Simulation summary

crystal, symmetry, experiment, functional, remark, volume [Å3/atom]
AlNiPb, F-43m, -, EAM (force field), -, 22
tetragonal molybdenum monoboride, -, volume = 10.23 Å³/atom (diffraction), PBEsol, -, 10
Br2Cl4KMgSb, C2, -, PET-OMat-S (machine-learned potential), -, 33
MgTe4Y2, C2/m, -, MACE-MPA-0 (machine-learned potential), -, 33
In2N8Sc3Y3, P2/m, -, mBEEF, -, 13
Ni4Ti, I4/m, -, vdW-DF3-opt2, -, 11
NiO6SrTe, P312, -, HSE06, -, 13
Br2CoO3Sb2, P-1, -, r2SCAN+rVV10, not the ground state, 20
Bi2Ge2O7, C2/m, -, r2SCAN, -, 15
K2SbScTe4, P2/m, -, mBEEF, -, 35
Se6VZr2, R-3, -, LDA, -, 22
Ru3Ni, P-6m2, -, SevenNet-0 (machine-learned potential), -, 13
Al2CuTi2, Fmm2, -, PBEsol, -, 15
Ga5La3O14Sn, P321, volume = 13.19 Å³/atom (diffraction), PBEsol, -, 13
AlHg4Rb2ScTe8, P222, -, HSE06, -, 40
CdCa4O5, C2/m, -, r2SCAN, -, 14
BaCd2N2, P-3m1, -, r2SCAN, -, 18
In2SrY3, Pmc21, -, PET-OMAD-S (machine-learned potential), -, 29
BaSnSrTe3, C2, -, PET-MAD-S 1.6 (machine-learned potential), -, 38
CsK4S4Tl3, Pm, -, r2SCAN, -, 31
Al5Hg2In3Sb8Te2, Pm, -, r2SCAN, -, 32
Co4GaSc5, P4/mmm, -, PBEsol, -, 15
Co2IrPdSi2, P4mm, -, LDA, doubtful, 12
Bi2S3Sb2Se3, Pmc21, -, r2SCAN+D3(BJ), -, 26
C3Si2Ta, P3m1, -, PBEsol, -, 11
TaW5, C2/m, -, PET-MAD-S 1.6 (machine-learned potential), -, 16
LaNi2Pd2Pt, Cmmm, -, r2SCAN, -, 17
Cu2PdY4Zn, R-3m, -, SevenNet-l3i5 (machine-learned potential), -, 22
Al2Ge2O7, P21/c, Al2Ge2O7 (C2/c): volume = 11.39 Å³/atom (diffraction), rigid-ion Morse (force field), -, 11
PSeY2, Cmcm, -, r2SCAN, -, 24
Ca2GeZn3, Pmc21, -, PBEsol, -, 20
Ni2Si2Zr, I4/mmm, volume = 13.61 Å³/atom (diffraction), SevenNet-l3i5 (machine-learned potential), -, 14